DFT results

Zn2SeTe (space group I-42m) by PET-OMAD-S (machine-learned potential) -> Hill shear modulus 24.96 GPa, Young's modulus E in the Hill approximation 64.90 GPa, single-crystal elastic constant C11 75.38 GPa, single-crystal elastic constant C12 44.04 GPa, single-crystal elastic constant C13 43.66 GPa, single-crystal elastic constant C33 73.81 GPa
Sn<sub>2</sub>CaTe<sub>3</sub> (space group Immm) by r2SCAN -> volume per atom 32.7 Å3/atom
YCu4Zn2 (space group I4/mmm), (100) surface, 15.9 Å film by N12 (remark: doubtful: it includes the strain energy of another functional's geometry) -> surface energy per unit area 1.51 J m-2
ZnHg<sub>7</sub>AsTe<sub>7</sub> (space group Cm), distant pair by PBEsol (remark: doubtful: the reference from which the result counts may be unsound) -> energy change ΔE on forming the pair from isolated defects 0.021 eV
GaAg<sub>3</sub>Te<sub>4</sub> (space group I-42m), neutral missing tellurium atom, 32-atom simulation cell by SOGGA -> density of electronic states g(E) within roughly 0.4 eV on either side of the Fermi level 0.535 states/eV per atom
SnInAu<sub>2</sub>Ba(110) slab (space group P4/nmm), d<sub>slab</sub> = 7.3 Å by r2SCAN -> density of electronic states g(E) within roughly 0.2 eV on either side of the Fermi level 0.616 states/eV per atom
Pt<sub>3</sub>CaB (space group P-6m2), neutral nitrogen at an interstitial site, relative to the pure elements, supercell of 30 atoms by rev-vdW-DF2 (remark: doubtful: it includes the strain energy of another functional's geometry) -> energy of formation 1.80 eV
PtNi (space group I4<sub>1</sub>/amd) by HSE06 -> density of electronic states g(E) within roughly 0.2 eV on either side of the Fermi level 0.556 states/eV per atom, spin polarization ratio near the Fermi energy -50.22 %, maximum local spin moment 1.015 μB; vs experimental value: Ni0.5Pt0.5 (alloy, Fm-3m): ordered moment = 0.28 μB (for Ni, magnetic diffuse neutron scattering)
Al<sub>2</sub>Se<sub>5</sub> (space group C2/m), atomically thin sheet, 2 monolayers by rVV10 -> cleavage energy E<sub>cl</sub> 0.35 J m-2
AlFe<sub>5</sub>Ti<sub>4</sub> (space group P4/mmm), neutral missing iron atom (next to 6 Fe and 8 Ti), relative to the pure elements, supercell of 40 atoms by MACE-MPA-0 (machine-learned potential) -> energy of formation 1.91 eV
Sc<sub>5</sub>Se<sub>4</sub>S(110) slab (space group I4/m), d<sub>slab</sub> = 12.0 Å by HISS+SOC -> work function φ 2.77 eV
ScAl4N5 (space group Immm) by r2SCAN -> m<sub>e</sub>* 0.53 m0
CoGeTe (space group Pbca) by HSE06 -> E<sub>form</sub> -0.14 eV per atom
Zn<sub>3</sub>CdSe<sub>2</sub>Te<sub>2</sub>(11-20) slab (space group P3m1), d<sub>slab</sub> = 4.2 Å by LDA -> electron affinity χ 3.33 eV
wurtzite cadmium oxide(10-10) slab, d<sub>slab</sub> = 12.6 Å by LDA -> surface energy per unit area 0.96 J m-2; vs experimental value: CdO (Fm-3m): mean surface energy = 0.5 J/m² (rough surface enthalpy from heat of dissolution of powder, heat of solution calorimetry)
AuNiBa<sub>6</sub> (space group P-31c) by MACE-MPA-0 (machine-learned potential) -> bulk modulus K 12 GPa